molybdenum palladium silicide Mo2PdSi3 (Amm2) / GGA-PBEsol / mean atomic volume: 13.9 Å³ per atom
B19 CdAu (Pmma) / DFT-LDA / density of states within about 0.2 eV of the Fermi energy: 0.296 states/eV per atom / average Fermi velocity: 12.24 10⁵ m/s
silver monoxide (AgO) (P42/mmc) / GGA-PBEsol / calculated band gap E_g: 0.00 eV; vs measured: AgO (P21/c): band gap 1.1 eV (upper end of a quoted experimental range)
ordered Sr0.5Ca0.5N2 (C2), ε = +2% along [010], all other strain components zero / MACE-MPA-0 (machine-learned potential) / E_strain: 1.528 meV/atom / σ (uniaxial, tension positive): 1.522 GPa
boron trisulfide (B2S3) (Cmc21), +0.5% [100] uniaxial strain / DFT-LDA / mean atomic volume: 13.6 Å³ per atom; vs measured: unstrained B2S3 (P21/c): volume 20.04 Å³/atom (diffraction)
LaCu2GeSi (I4mm) / HSE06 hybrid DFT (remark: without LO-TO splitting) / highest phonon wavenumber at q = 0 (without LO–TO splitting): 318 cm⁻¹
TlInSeCl6 (I-4), in the TlInSeBr6 lattice / GGA-PBEsol / calculated band gap E_g: 2.42 eV
indium cadmium arsenide InCdAs2 (P2/m) / GGA-PBEsol / density of states within about 0.2 eV of the Fermi energy: 0.408 states/eV per atom / average Fermi velocity: 7.355 10⁵ m/s / direction-averaged Drude plasma frequency: 6.163 eV / product of resistivity and electron mean free path, averaged over directions: 12.77 10⁻¹⁶ Ω m²
cesium silver antimonide Cs2AgSb (Cmcm) / GAM / mean atomic volume: 47.6 Å³ per atom
Li-Cd-In compound Li2CdIn (F-43m), in the Li2IrIn lattice / GGA-PBEsol / total EPC strength λ: 0.266 / average distance an electron travels between collisions at 300 K: 22.89 nm
indium bismuth telluride InBiTe2 (R-3m) / GGA-PBEsol / mean atomic volume: 32.2 Å³ per atom
ordered W0.25Mo0.75Se2 (P-6m2), -0.75% [11-20] uniaxial strain / rVV10 (remark: without LO-TO splitting) / highest phonon wavenumber at q = 0 (without LO–TO splitting): 331 cm⁻¹